Computed values

We ran HSE06+D3 on SeTe2 (P1) (+1% biaxial strain in the (001) plane) and found that its longest Se bond length in the first coordination shell is 2.591 Å and its strain perpendicular to the (001) plane is 0.171 %. We ran DFT-PBEsol on Ga<sub>2</sub>Au<sub>3</sub>B (Pmm2) and found that its N(E) within ~0.2 eV of E<sub>F</sub> is 0.309 states/eV per atom, its intraband plasma frequency ω<sub>p</sub> (isotropic average) is 5.954 eV and its (ρλ)_avg over directions is 12.75 10⁻¹⁶ Ω m². When TaAlGe (P4/nmm) (using the MgTaGe cell parameters) is calculated with DFT-r2SCAN, the product of resistivity and electron mean free path along the c direction is 24.07 10⁻¹⁶ Ω m². Experiment gives unstrained TaTe4 (P4cc) a volume of 28.89 Å³/atom (diffraction). When TaTe<sub>4</sub> (P4/mcc) (uniaxial [001] strain of -0.8%) is calculated with DFT-PBEsol, the V/N is 28.5 Å^3/atom. When AuK<sub>3</sub>O (Pm-3m) is calculated with DFT-r2SCAN, the theoretical minimum direct energy gap is 0.773 eV. We ran SevenNet-0 (machine-learned potential) on HgCd<sub>2</sub>SSe<sub>2</sub> (P3m1) and found that its B<sub>0</sub> is 46 GPa. We ran DFT-PBEsol on In<sub>2</sub>GeBi<sub>2</sub> (C2/m) and found that its lowest zone-centre optic mode frequency (negative when imaginary) is 22.17 cm^-1. When Ga<sub>3</sub>InPSb<sub>3</sub> (Pmm2) is calculated with DFT-HSE06, the theoretical minimum direct energy gap is 0.520 eV.